First-principles data

[r2SCAN meta-GGA] VTaMnGe [No. 216], using the VCrMnGe cell parameters (remark: doubtful: the cells may be in different spin or electronic states, so their differences needn't come from the stated change): magnetic moment = 0.7 μ_B/atom
[r2SCAN meta-GGA] Hf6CO2 [No. 162]: elastic constant C44 = 74.26 GPa, Poisson's ratio (Hill) = 0.296, speed of sound (longitudinal, polycrystalline) = 4.706 km/s, shear sound speed (polycrystalline) = 2.531 km/s, Debye temperature (elastic) = 337.0 K
[PBEsol+DMFT] CoAg8 [No. 139]: maximum long-time d-shell magnetic moment in the paramagnetic phase = 1.866 μB, instantaneous d-shell moment (maximum over sites) = 1.946 μB
[DFT (PBEsol)] MgGeO3 [No. 146], under biaxial strain of -1.2% in the (0001) plane: volume per atom = 9 Å³/atom [experiment: unstrained MgGeO3 (C2/c): volume 10.88 Å³/atom (293 K, diffraction)]
[WC] Ti3NbCu2 [No. 123]: theoretical band gap = 0.0 eV
[r2SCAN meta-GGA] La4ScGa3O12 [No. 2], using the La4AlGa3O12 cell parameters: Debye temperature (elastic) = 539.5 K
[r²SCAN+D3(BJ)] C5H5ClISb [P21/m] (remark: doubtful): electron effective mass m* = 1.00 m0
[HSE06+BSE] K2HfHF5 [No. 38]: E_b^exc of the direct-exciton ground state = 1.884 eV, lowest dipole-allowed exciton energy = 4.816 eV, strong-absorption onset (α = 10 μm⁻¹) = 4.628 eV, reflectance (589 nm) = 6.665 %, refractive index at 589 nm = 1.696
[DFT (PBEsol)] Ba2IrO4 [P2/m]: speed of sound (longitudinal, polycrystalline) = 4.387 km/s, shear sound speed (polycrystalline) = 2.352 km/s, Debye temperature (elastic) = 294.5 K
[BEEF-vdW] Ti2CrSi6 [No. 21]: DOS within ~0.2 eV of E_F = 0.365 states/eV per atom
[rev-vdW-DF2] InSeBr [No. 156]: strong-absorption onset (α = 10 μm⁻¹) = 2.272 eV, reflectance (589 nm) = 29.03 %, refractive index at 589 nm = 3.321, k at 589 nm = 0.211, refractive index at 193 nm = 1.598, k at 193 nm = 1.478
[HSE12] Fe2Si [P-3m1]: DOS within ~0.2 eV of E_F = 0.292 states/eV per atom, spin polarisation in the vicinity of the Fermi level = -27.89 %, highest spin moment of any atom = 3.056 μB
[HSE06 hybrid DFT] Cs2SiS3 [No. 12], +3% strain along [100], no Poisson relaxation: theoretical smallest direct gap = 4.079 eV, E(ε) − E(0) = 2.134 meV atom⁻¹, uniaxial stress σ (positive in tension) = 0.676 GPa
[r2SCAN meta-GGA] V4Co5Sb5 [I-4]: volume per atom = 17 Å³/atom
[PET-OMat-S (machine-learned potential)] AgAl3As2Se2 [No. 115]: incompressibility = 57 GPa
[DFT (PBEsol)] Sn4AsP3 [No. 221] (remark: without LO-TO splitting): ω_max(Γ) = 221 cm⁻¹
[HSE03] TaMoCr2C2 [No. 6]: volume per atom = 11 Å³/atom
[TM] GePtO4 [I41md]: electron effective mass m* = 0.44 m0
[DFT-LDA] GaAlPAs [No. 25]: volume per atom = 21 Å³/atom
[DFT-LDA] Sc2O3 [No. 148] (remark: doubtful: it includes the strain energy of another functional's geometry): relative energy E_rel (reference: C2/m structure) = 12.82 meV atom⁻¹
[HSE06 hybrid DFT] Cr3W3Ge2 [No. 155] (remark: without LO-TO splitting): ω_max(Γ) = 306 cm⁻¹
[r²SCAN+rVV10] Ni2Cu2Zn [R-3m]: volume per atom = 11 Å³/atom
[r²SCAN+SOC] MgTiAu4 [No. 65]: volume per atom = 17 Å³/atom
[r2SCAN meta-GGA] Ni8Zn [No. 139], +2% strain along [110], no Poisson relaxation: magnetic moment = 0.5 μ_B/atom
[DFT (PBEsol)] Y2MnAl4Ge2 [No. 139]: magnetic moment = 0.1 μ_B/atom
[HSE06 hybrid DFT] Sc2CuGa3 [No. 156]: lowest zone-centre optic mode frequency (negative when imaginary) = 119.9 cm⁻¹
[rSCAN] TiSi2O6 [No. 5], +3.6% [010] uniaxial strain: hole effective mass m_h* harmonically averaged over directions = 2.825 m0
[revTPSS] TiTe3 [No. 123]: DOS within ~0.2 eV of E_F = 0.668 states/eV per atom, spin polarisation in the vicinity of the Fermi level = 54.03 %, highest spin moment of any atom = 1.625 μB
[DFT (PBEsol)] Fe4PtNi [P6/mmm], -1% biaxial strain in the (0001) plane: cell parameter a = 3.970 Å, c-axis lattice parameter = 4.944 Å, density = 11.74 g/cm^3, average nearest-neighbor distance = 2.352 Å, minimum first-shell coordination distance d_min of Pt = 2.472 Å, longest Pt–neighbour distance in the first coordination sphere = 2.625 Å
[G0W0+BSE] Zr3TiO8 [P-43m], at 2.5 GPa: E_b^exc of the direct-exciton ground state = 0.575 eV, lowest dipole-allowed exciton energy = 4.870 eV, refractive index n at 589 nm with electron-hole interaction = 2.332
[DFT (PBEsol)] Mn3Co4Ge [No. 63] (remark: doubtful: it relaxed to a cell whose proportions differ from the given one's by over 8%): DOS within ~0.4 eV of E_F = 0.564 states/eV per atom, spin polarisation in the vicinity of the Fermi level = 75.52 %, highest spin moment of any atom = 2.914 μB, energy relative to the I4/mmm ordering = 2.439 meV atom⁻¹
[HSE06 hybrid DFT] LiLa2AgO2Te2 [No. 115]: density = 6.446 g/cm^3, average nearest-neighbor distance = 2.611 Å, cell parameter a = 4.225 Å, c-axis lattice parameter = 9.811 Å, mean distance between the tellurium site and the 4 closest atoms = 2.819 Å